Computed values

Calculations on arsenic substituting for oxygen (site 2 of 3) in Ba6O5F (space group C2/m, No. 12) (1 in 15) with DFT (r2SCAN) yield a density of states within about 0.4 eV of the Fermi energy of 0.159 states/eV per atom.

Calculations on a neutral vacancy on the tellurium sublattice (site 1 of 3) in HgAl2SeTe3 (space group P1, No. 1) (35-atom cell, from the pure elements) with DFT (PBEsol) yield a defect formation enthalpy ΔHf of 1.91 eV.

Calculations on the Zr2Ti2C3(010) surface (space group C2/m, No. 12) (4.8 Å film) with hybrid DFT (HSE06) yield a work function φ of 3.09 eV.

With hybrid DFT (HSE06), we obtain for molybdenum substituting for niobium in scandium niobate (space group Pnc2, No. 30) (1 in 4) a computed widest DOS gap near the Fermi level EF of 2.074 eV, a computed E_LUMO − E_HOMO of 2.019 eV, a total magnetic moment per cell of 1 μ_B and a max. atomic spin moment ms of 0.572 μ_B. In experiments on ScNbO4 (P2/c), the optical gap is 4.8 eV (from a fit with excitons, not a Tauc plot, at room temperature, by diffuse reflectance, on a powder).